β-carborundum, neutral vacant carbon site (Va(C)), in the silicon-rich limit, using a cell of 54 atoms
functional: PBE
remark: doubtful: it includes the strain energy of another functional's geometry
formation energy: 3.88 eV

gallium monoselenide (GaSe) (Cm)
functional: PBE+D3(BJ)
lattice constant a: 6.534 Å
lattice constant b: 3.776 Å
lattice constant c: 8.210 Å
density: 5.056 g/cm³
mean distance to the nearest neighbour: 2.460 Å
mean distance from Ga to its 4 nearest neighbours: 2.469 Å
lab value: GaSe (hexagonal): density = 5.03 g/cm³ (300 K)

ordered WAl₀.₅Ga₀.₅B (C2), germanium incorporated on the aluminum sublattice (Ge(Al)), substituted fraction x = 1/5
functional: r2SCAN
density of states within about 0.4 eV of the Fermi level: 0.204 states/eV per atom

ordered LiAl₀.₂₅Ga₀.₇₅O₂ (C2)
functional: PBE
formation energy: -2.20 eV per atom

Ge₂SiN₄ (P2₁/m), neutral silicon antisite on the germanium site (Si(Ge)) (site 2 of 2), vs. pure elements, 28 atoms/cell
functional: SevenNet-0 (machine-learned potential)
formation energy: -2.37 eV

La₂WO₆ (I-42m)
functional: PBEsol
volume: 16.3 Å³ per atom
lab value: La2WO6 (Pmn21): volume = 15.04 Å³/atom (298 K, diffraction)

Ge₂PBr, selenium incorporated on the bromine sublattice (Se(Br)) in a sheet, substituted fraction x = 1/8
functional: PBE
remark: doubtful
net spin moment of the cell: 0.320 μB
largest spin moment on one atom: 0.027 μB

Au₂HgSiTe₄ (I-42m)
functional: r2SCAN
volume: 30.9 Å³ per atom

alpha-quartz silicon(IV) oxide, nitrogen incorporated on the oxygen sublattice (N(O)), substituted fraction x = 1/18
functional: PBEsol
substitution energy: 5.28 eV

Sn₃Ge₃SeS₂Te₃(010) surface (Cm), film 12.4 angstroms in thickness
functional: PBEsol
ionization energy: 4.72 eV

A15 trichromium silicide, germanium incorporated on the silicon sublattice (Ge(Si)), substituted fraction x = 1/8
functional: r2SCAN+rVV10
density of states within about 0.4 eV of the Fermi level: 0.649 states/eV per atom

clinocervantite (antimony dioxide), (001) face, film 9.1 angstroms in thickness
functional: PBEsol
mean distance to the nearest neighbour: 1.975 Å
distance between the film's outermost nuclei: 8.701 Å
shortest distance between two atoms: 1.928 Å